YAl3N4 (yttrium aluminum nitride) in Cm; HSE06; calculated least direct gap 4.30 eV
Na2GeO3 in P31; PBEsol; calculated least direct gap 2.85 eV
CuBS2 in Pca2_1; HSE06; calculated least direct gap 3.09 eV; vs experimental value: CuBS2 (I-42d): band gap 3.61 eV (powder, UV-Vis diffuse reflectance)
CaSiN2 in I-42d; r2SCAN; calculated least direct gap 4.69 eV; vs experimental value: CaSiN2 (Pbca): optical gap 4.5 eV (at an unstated temperature, by diffuse reflectance)
Zn2TiON2 in P63mc; HSE06; calculated least direct gap 3.87 eV; density 5.16 g/cm³; energy above competing phases -1 meV/atom
CaCdHfS4 (calcium cadmium hafnium sulfide) in P4_122; r2SCAN; calculated least direct gap 1.53 eV
HgCdO2 (mercury cadmium oxide) in P4_122; HSE06; calculated least direct gap 2.14 eV; calculated band gap with spin-orbit coupling 2.16 eV; density 7.73 g/cm³; energy above competing phases 59 meV/atom
Ta3Fe4AlSb2 (tantalum iron aluminum antimonide) in P3m1; HSE06; calculated least direct gap 1.26 eV; calculated band gap with spin-orbit coupling 1.25 eV
TiV2O7 in C2/m; HSE06; calculated least direct gap 3.06 eV
SiO2 in I-43m; HSE06; calculated least direct gap 7.67 eV; vs experimental value: SiO2 (P42/mnm): optical gap 8.75 eV (single crystal, 290 K, optical absorption threshold)
CaFe2Sb2(PO4)6 in R-3; r2SCAN+U; calculated least direct gap 3.28 eV; calculated band gap with spin-orbit coupling 3.24 eV
orthorhombic YFO in Pnma; r2SCAN+U; calculated least direct gap 2.69 eV; calculated band gap with spin-orbit coupling 2.69 eV; vs experimental value: band gap 2.6 eV, band gap 2.6 eV (n-type)
In3AlAs4 (indium aluminum arsenide) in P-43m; HSE06; calculated least direct gap 0.96 eV; calculated band gap with spin-orbit coupling 0.84 eV; density 5.17 g/cm³; energy above competing phases 10 meV/atom
Li2Al2TiSi3O12 in P2_1; HSE06; calculated least direct gap 5.71 eV
Mg2Sc2Ti2O9 in P-3c1; HSE06; calculated least direct gap 4.72 eV; density 3.95 g/cm³; energy above competing phases 65 meV/atom
RbCoSe2 (rubidium cobalt selenide) in C2/c; HSE06; calculated least direct gap 1.61 eV
Na3La(O2)3 in P1; HSE06; calculated least direct gap 5.10 eV
Na3LiBe4Sb4 (sodium lithium beryllium antimonide) in P-3m1; HSE06+D3; calculated least direct gap 2.15 eV; calculated band gap with spin-orbit coupling 0.58 eV; density 4.23 g/cm³; energy above competing phases 49 meV/atom
Na2CoN (sodium cobalt nitride) in P-3m1; HSE06; calculated least direct gap 2.24 eV
CsGa4O(OH)3F8 in Cm; HSE06; calculated least direct gap 4.90 eV; calculated band gap with spin-orbit coupling 4.82 eV
TlYO2 in R-3m; r2SCAN; calculated least direct gap 1.95 eV
Ca2VO4Cl in Pbcm; r2SCAN; calculated least direct gap 3.85 eV
Ca2Nd2Mn2O9 in P321; HSE06 (remark: 4f levels left out); calculated least direct gap 4.05 eV
stannous phosphite in Cc; HSE06; calculated least direct gap 4.86 eV; calculated band gap with spin-orbit coupling 4.57 eV